Calculated properties

Formula; Space group; System; Theory; Remark; Result; measured
BiSbTe5; Cm; -3% uniaxial strain along [010], other dimensions held; rVV10; -; "energy relative to the unstrained cell 6.503 meV/atom; uniaxial stress, positive in tension -1.925 GPa"; -
LiFeF6; No. 148; strained +3.6% in shear between [0001] and [11-20]; MS-PBEl; -; calculated band gap 1.99 eV; -
MgZnAl4O8; No. 160; -; PET-MAD-S 1.6 (machine-learned potential); -; volume 9.4 Å³/atom; -
RhNiCuIn; F-43m; -; DFT-r2SCAN; -; "density 10.18 g/cm³; mean distance to the nearest neighbour 2.621 Å; lattice constant a 6.053 Å; mean distance from the In site to its 8 nearest neighbours 2.621 Å"; -
FrYS2; No. 194; -; DFT-r2SCAN; without LO-TO splitting; highest zone-center phonon 306 cm-1; -
LaPtIn3; I4mm; -1% biaxial strain in the (001) plane; PET-OMAD-S (machine-learned potential); -; "energy relative to the unstrained cell 1.862 meV/atom; mean in-plane stress, positive in tension -1.227 GPa"; -
CsNaMg2Sb2; No. 164; -; DFT-PBEsol; -; electron effective mass 0.30 m_e; -
Mn2As; No. 129; +3% [100] uniaxial strain; mTASK; -; calculated band gap 0.00 eV; -
Ba2SbAsO6; No. 225; -; DFT-r2SCAN; -; formation energy -2.09 eV/atom; -
CoNiGeSi3; No. 160; -; SevenNet-l3i5 (machine-learned potential); -; volume 13.5 Å³/atom; -
RbAgSe; No. 194; -; PET-OMat-S+D3(BJ) (machine-learned potential); -; "elastic constant C44 14.45 GPa; Poisson's ratio (Hill average) 0.258; longitudinal speed of sound in a polycrystal 3.240 km/s; transverse speed of sound in a polycrystal 1.850 km/s; elastic Debye temperature 199.1 K"; -
K2VBr3F; No. 71; -; DFT-PBEsol; not the ground state; "density of states within about 0.2 eV of the Fermi level 0.345 states/eV per atom; spin polarisation near the Fermi level 100 %; shear modulus (Hill average) 10.34 GPa; Young's modulus (Hill average) 27.72 GPa; largest spin moment on one atom 2.285 μB; Poisson's ratio (Hill average) 0.340"; -
Sc2RuPt; No. 123; under biaxial strain of +1% in the (100) plane; DFT-HSE06; without LO-TO splitting; highest zone-center phonon 341 cm-1; -
B19 TiAu; No. 51; under biaxial strain of +1% in the (001) plane; DFT-PBEsol; -; "mean Fermi velocity 3.115 10⁵ m/s; spin polarisation near the Fermi level 10.44 %; largest spin moment on one atom 0.464 μB; energy relative to the unstrained cell 2.553 meV/atom; mean in-plane stress, positive in tension 2.284 GPa"; unstrained TiAu (orthorhombic Pmma): ordered moment 0.15 μB (for Ti, neutron diffraction)
Al5N2P3; No. 160; -; DFT-PBEsol; -; volume 16.1 Å³/atom; -
BiSeCl; No. 160; -; r2SCAN+D3(BJ); without LO-TO splitting; highest zone-center phonon 194 cm-1; -
La3ZnCdSn2; No. 44; -; rev-vdW-DF2; doubtful: it includes the strain energy of another functional's geometry; formation energy -0.62 eV/atom; -
RbCd5; No. 191; -; PET-MAD-S 1.6 (machine-learned potential); without LO-TO splitting; highest zone-center phonon 143 cm-1; -
Zn4SeS2Te; No. 8; -; PET-OMat-S (machine-learned potential); -; formation energy -0.65 eV/atom; -
1T-SnSe2; -; -; vdW-DF; -; formation energy -0.34 eV/atom; formation enthalpy -124.7 kJ/mol, or -0.4308 eV/atom (298 K)
spinel Ge3N4; -; -; DFT-r2SCAN; without LO-TO splitting; highest zone-center phonon 853 cm-1; highest zone-centre phonon 856 cm⁻¹ (powder, Raman spectroscopy)
SrAl2S4; No. 66; -; DFT-PBEsol; -; formation energy -1.49 eV/atom; -
TiSn3C4; P3m1; -; rSCAN; -; calculated band gap 1.04 eV; -
Sc3S4; No. 139; under biaxial strain of -0.8% in the (100) plane; r2SCAN+D3(BJ); -; volume 19.1 Å³/atom; -